Simulation summary

formula	symmetry	case	experimental value	functional	remark	magnetic moment [μB per atom]
La2Mn2O3Te2	I4/mmm	-2.4% biaxial (100) strain at constant perpendicular cell length	-	LDA+U	-	0.00
ZnMnSn	P4/nmm	-	-	DFT (PBEsol)	not the ground state	0.73
LiFeTi2O6	R3	-	-	HSE06 hybrid DFT	not the ground state	0.50
L12 PtNi3	-	under biaxial strain of -2% in the (110) plane	unstrained PtNi3 (Cu3Au type, Pm-3m): saturation moment per atom = 0.415 μB (0 K, ordered state)	WC	-	0.55
NiCrF6	R-3	-	-	DFT (PBEsol)	-	0.00
NbNi3	Pm-3m	-	-	WC	doubtful: the smearing may have much effect on the result	0.00
D019 Fe3Sn	P6_3/mmc	+1% [1-100] uniaxial strain	unstrained Fe3Sn (P63/mmc): saturation moment per atom = 1.7 μB (single crystal, 2 K, SQUID magnetometry)	AM05	-	1.65
SrRuTeO6	P312	-2.4% axial strain along [0001] at fixed cross-section	-	HSE06 hybrid DFT	-	0.22
Sc2MnNbO7	Cm	-	-	vdW-DF-cx	-	0.36
Fe2RuAl3	P4/mmm	-	-	WC	-	0.25
LaCo5Al2	I4/mmm	-	-	DFT (PBEsol)	-	0.28
BeHgMnSe3	Imm2	-	-	PBEsol+SOC	not the ground state	0.83
Co3CuAl2	P4mm	under biaxial strain of -3% in the (001) plane	-	DFT-LDA	-	0.36
FePt	P4/nmm	-	FePt (P4/mmm): saturation moment per atom = 1.7 μB (magnetization)	HSE06 hybrid DFT	doubtful: it relaxed to a cell whose proportions differ from the given one's by over 8%	1.83
CoCuAg8	Cmmm	lattice fixed to that of CoCuPt8	-	r2SCAN meta-GGA	-	0.19
alpha-bismuth iron oxide	-	-1% [0001] uniaxial strain	BiFeO3 (perovskite): saturation moment per atom = 0.01 μB (in a saturating field, 5 K, weak ferromagnetism of canted antiferromagnet, epitaxial film, SQUID magnetometry)	HSE06 hybrid DFT	-	0.00
FeCo2PdN	P4/mmm	-	-	PBEsol+SOC	-	1.22
MnPtNi2	C2/m	-	-	DFT (PBEsol)	-	1.15
VFeSb	P6_3/mmc	-	-	PBEsol+SOC	doubtful	0.18
RhAg5	P4/mmm	-	-	HSEsol	-	0.19
CoMn	P4/mmm	-	-	r2SCAN meta-GGA	-	0.73
GdIr2Si2	I4/mmm	under biaxial strain of +1% in the (001) plane	-	HSEsol	-	0.00
MnRuP4	P2/m	lattice fixed to that of MnRuAs4	-	DFT (PBEsol)	-	0.17
BaGd2O3	C2/m	-	-	HISS	-	0.00